trigonal Sn7Ge3Si2 in P3m1 / DFT (PBE) / lattice constant a 4.403 Å / length of lattice vector c 21.68 Å / calculated density 5.043 g/cm3 / average nearest-neighbor distance 2.630 Å
orthorhombic Ag3Sb in Pmmn / DFT (PBE) / lattice constant a 4.900 Å / b-axis length 6.033 Å / length of lattice vector c 5.387 Å / calculated density 9.288 g/cm3 / average nearest-neighbor distance 2.981 Å / smallest first-neighbour distance of antimony 3.017 Å [experimental value: a = 4.85, b = 5.99, c = 5.24 Å (diffraction, on the paper's own axes); Ag3Sb (dyscrasite, Pmm2): density = 9.712 g/cm³ (measured on natural mineral)]
rhombohedral Lu4Ti3O12 in R-3, P = 8 GPa / r2SCAN meta-GGA / lattice constant a 5.339 Å / length of lattice vector c 24.58 Å / calculated density 8.500 g/cm3 / average nearest-neighbor distance 1.970 Å / smallest first-neighbour distance of oxygen 1.896 Å / longest O–X distance (X = first-shell neighbor) 2.192 Å
rhombohedral HfZr2TiO8 in R-3m / DFT (PBEsol) / lattice constant a 3.545 Å / length of lattice vector c 34.20 Å / calculated density 7.182 g/cm3 / average nearest-neighbor distance 2.126 Å